crystal	space group	system	theory	remark	result	measured
KGe₃P₃	No. 26	-	BLYP+D3	-	volume 26.4 Å³ per atom	-
BiSbSe₂Te	No. 160	+1.2% biaxial strain in the (0001) plane	B3LYP	-	calculated smallest direct gap 0.971 eV	unstrained BiSbSe2Te (tetradymite solid solution, R-3m): band gap 0.3 eV (77 K, scanning tunneling spectroscopy)
InGaSTe	No. 69	-	hybrid DFT (HSE06)	-	calculated band gap 0.48 eV	-
Pb2SSe	R-3m	-	PBE0@PBE	-	calculated smallest direct gap 1.086 eV	PbS0.5Se0.5 (alloy, Fm-3m): band gap 0.33 eV (300 K)
TaNbV₂O₁₀	No. 75	+2.4% uniaxial strain along [001], other dimensions held	DFT-PBEsol	-	energy relative to the unstrained cell 2.425 meV/atom; uniaxial stress, positive in tension 2.636 GPa	-
WMo3Se8	Pmm2	-1.5% biaxial strain in the (010) plane	r2SCAN+rVV10	-	lattice constant a 3.261 Å; lattice constant b 13.21 Å; lattice constant c 5.649 Å; density 7.532 g/cm³; mean distance to the nearest neighbour 2.521 Å; shortest distance from W to its first shell of neighbours 2.520 Å	-
zincblende AlP	-	-	DFT-PBEsol	-	calculated band gap 1.45 eV	band gap 2.43 eV (zinc blende, 298 K)
W₃MoO₁₂	No. 25	+1.6% uniaxial strain along [010]	PBE0@PBE	-	calculated smallest direct gap 2.594 eV	-
TiHf2NbO8	Cmm2	-	WC	doubtful: it includes the strain energy of another functional's geometry	energy of formation -3.15 eV per atom	-
Sr₂ZrCrO₆	No. 123	-	PET-OMat-S (machine-learned potential)	-	volume 13.2 Å³ per atom	-
Hf2ZrTiS8	P-42m	-	DFT (LDA)	-	lattice constant a 6.080 Å; lattice constant c 6.140 Å; density 5.505 g/cm³; mean distance to the nearest neighbour 2.431 Å; shortest distance from Zr to its first shell of neighbours 2.565 Å; longest distance from Zr to its first shell of neighbours 2.737 Å	-
RuIr	No. 166	-	SCAN	-	volume 13.4 Å³ per atom	-
beta-NaS	-	-	HSE06@PBE	-	calculated band gap 2.35 eV	-
CdZnSi₂O₆	No. 146	+3% uniaxial strain along [1-100], other dimensions held	DFT-PBEsol	doubtful	hole mass (harmonic mean over directions) 2.131 m_e	-
Nb₂WMoSe₈	No. 25	-	DFT (LDA)	-	density of states within about 0.4 eV of the Fermi level 0.542 states/eV per atom	-
Mg₂CdZnO₄	No. 99	-	AM05	-	hole mass (harmonic mean over directions) 0.667 m_e	-
GeSi₃O₈	No. 150	P321 order with 12% unlike pairs	DFT (r2SCAN)	-	volume 16.3 Å³ per atom	-
FePt₂Cu	No. 47	+1% uniaxial strain along [010]	DFT-PBEsol	-	longest distance from Fe to its first shell of neighbours 2.757 Å; mean transverse strain -0.375 %	-
Pb₆PAs₃	No. 166	+0.5% biaxial strain in the (0001) plane	DFT-PBEsol	-	calculated band gap 0.00 eV	-
RuWTi₂O₈	No. 8	-	PET-MAD-S 1.6 (machine-learned potential)	without LO-TO splitting	top optical phonon 854 cm⁻¹	-
Zn₂InAl₃	No. 42	on the lattice of Cu2InAl3	DFT-PBEsol	-	density of states within about 0.2 eV of the Fermi level 0.348 states/eV per atom	-
VNbO4	P21/c	-	DFT-PBEsol	-	density of states within about 0.4 eV of the Fermi level 0.443 states/eV per atom; spin polarisation near the Fermi level 70.20 %; largest spin moment on one atom 1.296 μB	-
tetragonal SnTiO₃	No. 99	-	PBE+U	-	volume 13.9 Å³ per atom	-
Ba₃Cr₂O₅F₂	No. 139	-	PBE+U	-	lattice constant a 4.051 Å; lattice constant c 22.03 Å	-
Hf₅CrRu₁₀B₄	No. 83	-	DFT-PBE	-	volume 13.6 Å³ per atom	-
FePt	Pm-3m	-	DFT-PBE	not the ground state	density of states within about 0.2 eV of the Fermi level 1.383 states/eV per atom; mean Fermi velocity 3.174 10⁵ m/s; spin polarisation near the Fermi level -80.52 %; largest spin moment on one atom 3.044 μB	FePt (chemically ordered): ordered moment 2.8 μB (for Fe, neutron diffraction)
ScTiC₂	No. 166	-	LAK	doubtful: it includes the strain energy of another functional's geometry	energy of formation -0.56 eV per atom	-
spinel ZnCr2S4	Fd-3m	spins ferromagnetic	DFT-PBE	-	largest spin moment on one atom 2.893 μB	-
ScInAlN₃	No. 44	-	DFT-PBEsol	-	lowest optical phonon at the zone centre (negative if imaginary) -98.56 cm⁻¹	-
SrPbZr₂O₆	No. 25	-	SevenNet-l3i5 (machine-learned potential)	-	shear modulus (Hill average) 51.36 GPa; Young's modulus (Hill average) 134.6 GPa; Poisson's ratio (Hill average) 0.310; longitudinal speed of sound in a polycrystal 5.438 km/s; transverse speed of sound in a polycrystal 2.853 km/s; elastic Debye temperature 384.5 K	-
LuInGa₂O₆	No. 164	-3% biaxial strain in the (0001) plane	PBE+D3	-	energy relative to the unstrained cell 19.28 meV/atom; mean in-plane stress, positive in tension -9.067 GPa	-
PdNiGe₂	No. 11	+2% biaxial strain in the (001) plane	DFT-PBEsol	-	calculated band gap 0.00 eV	-